Calculated properties

When hexagonal FLaS (P63/mmc, hexagonal) is calculated with TASK, the theoretical smallest direct gap is 3.149 eV. In experiments on FLaS (P4/nmm), the band gap is 2.71 eV (powder, diffuse reflectance).
When rhombohedral AsNaTe2 (R-3m, rhombohedral) is calculated with vdW-DF-cx, the lowest optical phonon at the zone centre (negative if imaginary) is 91.95 cm⁻¹.
When rhombohedral Br6MoNa2 (R-3, rhombohedral) (-4.5% uniaxial strain along [11-20]) is calculated with r2SCAN+rVV10 (remark: without LO-TO splitting), the highest zone-center phonon is 231 cm⁻¹.
We ran AM05 on monoclinic As5BGaIn3 (Cm, monoclinic) (remark: doubtful: it includes the strain energy of another functional's geometry) and found that its formation energy is -0.07 eV per atom.
When cubic CoSn2 (Fm-3m, cubic) is calculated with r²SCAN (remark: without LO-TO splitting), the highest zone-center phonon is 185 cm⁻¹.
When tetragonal AsGeRu2Sr (I4mm, tetragonal) is calculated with PET-OMat-S (machine-learned potential), the lowest optical phonon at the zone centre (negative if imaginary) is 107.2 cm⁻¹.
We ran vdW-DF-cx on orthorhombic HRhS2 (Pmn21, orthorhombic) (-2% biaxial strain in the (010) plane) and found that its volume is 15.4 Å³ per atom.
When tetragonal GeMo2SiTi2 (P4mm, tetragonal) is calculated with r²SCAN, the volume is 15.7 Å³ per atom.
We ran r²SCAN on tetragonal FePt2Rh (I-4m2, tetragonal) (at 4 GPa) (remark: without LO-TO splitting) and found that its highest zone-center phonon is 199 cm⁻¹.
We ran GGA-PBEsol on monoclinic AuMnO2 (C2/m, monoclinic) (remark: not the ground state) and found that its density of states within about 0.2 eV of the Fermi level is 0.193 states/eV per atom, its mean Fermi velocity is 2.292 10⁵ m/s, its spin polarisation near the Fermi level is 9.73 % and its largest spin moment on one atom is 3.336 μB.
We ran GGA-PBEsol on rock-salt OZr and found that its density of states within about 0.4 eV of the Fermi level is 0.464 states/eV per atom and its highest zone-centre vibration of the computed cell is 411.1 cm⁻¹.
When cubic InTa3 (Pm-3n, cubic) (at 6 GPa) is calculated with HSEsol+SOC, the theoretical band gap is 0.00 eV.